According to PET-OMat-S (machine-learned potential), Cd$_{5}$ZnSTe$_{5}$ (Pmm2, no. 25) has a lowest optical phonon at the zone centre (negative if imaginary) of 27.24 cm⁻¹.
According to PET-MAD-S 1.6 (machine-learned potential), PdSn (Pnma, no. 62) (uniaxially strained by +0.8% along [010]) has a volume of 19.6 Å³ per atom. Measurements on unstrained PdSn (Pnma) find a volume of 18.74 Å³/atom (diffraction).
According to MS-B86bl, Ni$_{4}$PdAl$_{3}$ (P4/mmm, no. 123) (remark: doubtful: it includes the strain energy of another functional's geometry) has a formation energy of -0.60 eV per atom.
At the BEEF-vdW level, TiReS$_{3}$Se (R3m, no. 160) shows a volume of 19.8 Å³ per atom.